Simulation summary

vanadium trichloride (space group No. 2); DFT-HSE06; theoretical direct gap E_g^dir: 2.86 eV [experiment: VCl3 (R-3): band gap 2.08 eV (film, 1 layer, 4.3 K, scanning tunnelling spectroscopy)]
indium orthoarsenate (space group No. 88); DFT-r2SCAN; valence-band hole effective mass within the ab plane: 3.2 mₑ; m_h* (∥ c): 13 mₑ
NiCoMn₂ (space group No. 123); DFT-r2SCAN; mean Mn Bader volume: 10.9 Å^3; mean Co Bader volume: 12.7 Å^3; mean Ni Bader volume: 13.4 Å^3
CuY₈Ge₅ (space group No. 82); DFT-r2SCAN; magnetization M: 0.06 μB/atom